8H-SiC (P63mc): calculated and measured properties

Band gap. Measurements give 2.86 eV (8H, indirect, exciton gap). Calculations give 1.85 eV with v2-sregTM, 2.67 eV with HSE06+D4, 2.66 eV with hybrid DFT (HSE06), 2.73 eV with mBJ, 1.72 eV with DFT (LDA), 2.98 eV with DD-r²SCANH, 3.61 eV with r²SCAN0, 2.80 eV with GW (G0W0@HSE06), 1.66 eV with DFT-PBEsol, 2.13 eV with r²SCAN+D3(BJ), 2.13 eV with DFT (r2SCAN), 3.04 eV with GLLB-SC, 3.31 eV with PBE0@PBE and 1.93 eV with optB88-vdW.

Lattice constant a. Measurements give 3.079 Å (8H, 300 K) and 3.078 Å (8H). Calculations give 3.095 Å with DFT-PBE, 3.072 Å with hybrid DFT (HSE06), 3.079 Å with DFT-PBEsol and 3.079 Å with DFT (r2SCAN).

Lattice constant c. Experiment gives 20.147 Å (8H), 20.108 Å (8H) and 20.146 Å (8-layer polytype, diffraction). Calculations give 20.14 Å with DFT-PBEsol, 20.24 Å with DFT-PBE, 20.14 Å with DFT (r2SCAN) and 20.09 Å with hybrid DFT (HSE06).

Volume. In the lab it is 10.34 Å³/atom (8-layer polytype, diffraction). Calculations give 10.26 Å³/atom with r²SCAN+D3(BJ)-ATM, 10.48 Å³/atom with PET-OMat-S (machine-learned potential), 10.24 Å³/atom with PET-MAD-S 1.6+D3(BJ) (machine-learned potential), 10.26 Å³/atom with hybrid DFT (HSE06), 10.5 Å³/atom with DFT-PBE, 10.14 Å³/atom with DFT (LDA), 10.5 Å³/atom with SevenNet-l3i5 (machine-learned potential), 10.23 Å³/atom with r²SCAN+D3(BJ), 10.29 Å³/atom with SCAN+rVV10, 10.38 Å³/atom with EDIP (force field), 10.34 Å³/atom with DFT-PBEsol, 10.34 Å³/atom with MACE-MPA-0+D3(BJ) (machine-learned potential), 10.33 Å³/atom with DFT (r2SCAN) and 10.49 Å³/atom with CHGNet 0.3.0 (machine-learned potential).